DFT results

Task: estimate the DFT-PBEsol result for OsSnO (osmium tin oxide) [No. 31] (remark: doubtful).
Answer: c-axis lattice parameter 6.335 angstrom

Task: estimate the rev-vdW-DF2 result for ScGe$_{2}$SbTe$_{5}$ [No. 156] (+0.5% equibiaxial strain in (10$\bar{1}$0)).
Answer: c-axis lattice parameter 17.14 angstrom, mass density 5.976 g cm⁻³, mean NN distance 2.930 angstrom, min. Sb–1NN distance 2.972 angstrom, longest Sb–neighbour distance in the first coordination sphere 3.270 angstrom and strain perpendicular to the (10$\bar{1}$0) plane -0.361 %

Q: What does DFT-PBEsol give for MnSe [R-3m] (-1% biaxial strain in the (11-20) plane)?
A: The c-axis lattice parameter is 9.049 angstrom, the mass density is 6.064 g cm⁻³, the mean NN distance is 2.621 angstrom, the min. Mn–1NN distance is 2.621 angstrom, the longest Mn–neighbour distance in the first coordination sphere is 2.645 angstrom and the strain perpendicular to the (11$\bar{2}$0) plane is 0.799 %.
Experimentally, unstrained MnSe (Fm-3m) has a density of 5.45 g/cm³.

Q: What does DFT-PBEsol give for the Mn-Fe-Ni compound Mn$_{2}$FeNi [No. 99] (+4.5% uniaxial deformation along [100]) (remark: doubtful)?
A: The c-axis lattice parameter is 6.854 angstrom, the mass density is 8.630 g cm⁻³, the mean NN distance is 2.450 angstrom, the min. Fe–1NN distance is 2.448 angstrom, the longest Fe–neighbour distance in the first coordination sphere is 2.559 angstrom and the mean transverse normal strain is -0.807 %.

Task: estimate the DFT (LDA) result for Cs$_{2}$LiLuCl$_{6}$ (cesium lithium lutetium chloride) [No. 166] (-1.2% uniaxial deformation along [11$\bar{2}$0]).
Answer: c-axis lattice parameter 35.50 angstrom, mass density 4.260 g cm⁻³, mean NN distance 2.680 angstrom, min. Cl–1NN distance 2.409 angstrom, longest Cl–neighbour distance in the first coordination sphere 2.608 angstrom and mean transverse normal strain 0.261 %

Task: estimate the DFT-PBEsol result for α-Li$_{3}$N (-1.5% equibiaxial strain in (10$\bar{1}$0)).
Answer: c-axis lattice parameter 3.792 angstrom, mass density 1.366 g cm⁻³, mean NN distance 1.977 angstrom, min. N–1NN distance 1.896 angstrom, longest N–neighbour distance in the first coordination sphere 2.101 angstrom and strain perpendicular to the (10$\bar{1}$0) plane 0.472 %
Measurements on unstrained Li3N (P6/mmm) find a = 3.66, c = 3.89 Å and a density of 1.27 g/cm³.

Q: What does DFT-PBEsol give for MgFe$_{2}$O$_{4}$ (magnesium iron oxide) [No. 141] (+0.8% equibiaxial strain in (100))?
A: The c-axis lattice parameter is 8.676 angstrom, the mass density is 4.453 g cm⁻³, the mean NN distance is 1.987 angstrom, the min. Fe–1NN distance is 1.988 angstrom, the longest Fe–neighbour distance in the first coordination sphere is 2.066 angstrom and the strain perpendicular to the (100) plane is -0.725 %.
Experiment gives unstrained MgFe2O4 (cubic, Fd-3m) a density of 4.52 g/cm³.

Task: estimate the DFT-PBEsol result for TaO2F [P42/mmc] (-0.8% biaxial strain in the (100) plane).
Answer: c-axis lattice parameter 7.658 angstrom, mass density 6.506 g cm⁻³, mean NN distance 1.940 angstrom, min. Ta–1NN distance 1.914 angstrom, longest Ta–neighbour distance in the first coordination sphere 1.975 angstrom and strain perpendicular to the (100) plane 0.099 %

Task: estimate the rev-vdW-DF2 result for PbZnSSe [P-6m2] (remark: doubtful).
Answer: c-axis lattice parameter 16.69 angstrom

Task: estimate the DFT-PBE result for Y$_{3}$Ti$_{3}$Al$_{2}$C$_{2}$ (yttrium titanium aluminum carbide) [No. 99] (+1.5% equibiaxial strain in (100)).
Answer: c-axis lattice parameter 9.261 angstrom, mass density 4.230 g cm⁻³, mean NN distance 2.370 angstrom, min. Y–1NN distance 2.264 angstrom, longest Y–neighbour distance in the first coordination sphere 2.325 angstrom and strain perpendicular to the (100) plane -0.864 %

Q: What does DFT-PBEsol give for LaCuOSe [No. 129] (-2% uniaxial deformation along [100])?
A: The c-axis lattice parameter is 8.737 angstrom, the mass density is 7.135 g cm⁻³, the mean NN distance is 2.404 angstrom, the min. Cu–1NN distance is 2.471 angstrom, the longest Cu–neighbour distance in the first coordination sphere is 2.488 angstrom and the mean transverse normal strain is 0.652 %.
When unstrained LaCuOSe (P4/nmm) is measured, a = 4.067, c = 8.801 Å.

Q: What does DFT-PBEsol give for Cd$_{2}$ZnSeTe$_{2}$ [No. 156] (+1.6% equibiaxial strain in (10$\bar{1}$0))?
A: The c-axis lattice parameter is 21.98 angstrom, the mass density is 5.659 g cm⁻³, the mean NN distance is 2.656 angstrom, the min. Cd–1NN distance is 2.645 angstrom, the longest Cd–neighbour distance in the first coordination sphere is 2.835 angstrom and the strain perpendicular to the (10$\bar{1}$0) plane is -1.628 %.

Task: estimate the DFT-PBEsol result for the Mn-Fe compound MnFe [No. 123] (-4.5% equibiaxial strain in (100)) (remark: doubtful).
Answer: c-axis lattice parameter 3.275 angstrom, mass density 9.693 g cm⁻³, mean NN distance 2.316 angstrom, min. Mn–1NN distance 2.316 angstrom, longest Mn–neighbour distance in the first coordination sphere 2.503 angstrom and strain perpendicular to the (100) plane 3.223 %

Task: estimate the DFT-PBE result for Co5Ag6Cu [P3m1] (-2.4% biaxial strain in the (10-10) plane).
Answer: c-axis lattice parameter 26.24 angstrom, mass density 9.784 g cm⁻³, mean NN distance 2.576 angstrom, min. Cu–1NN distance 2.678 angstrom, longest Cu–neighbour distance in the first coordination sphere 2.772 angstrom and strain perpendicular to the (10$\bar{1}$0) plane 2.138 %

Task: estimate the DFT-PBE result for L10 NiCu [No. 123] (+1.5% equibiaxial strain in (100)).
Answer: c-axis lattice parameter 3.661 angstrom, mass density 8.817 g cm⁻³, mean NN distance 2.475 angstrom, min. Ni–1NN distance 2.475 angstrom and longest Ni–neighbour distance in the first coordination sphere 2.549 angstrom

Q: What does DFT-PBE give for Hf3Ti2N5 [R-3m] (+1% uniaxial strain along [11-20])?
A: The c-axis lattice parameter is 38.11 angstrom, the mass density is 10.58 g cm⁻³, the mean NN distance is 2.203 angstrom, the min. Ti–1NN distance is 2.174 angstrom, the longest Ti–neighbour distance in the first coordination sphere is 2.205 angstrom and the mean transverse normal strain is -0.252 %.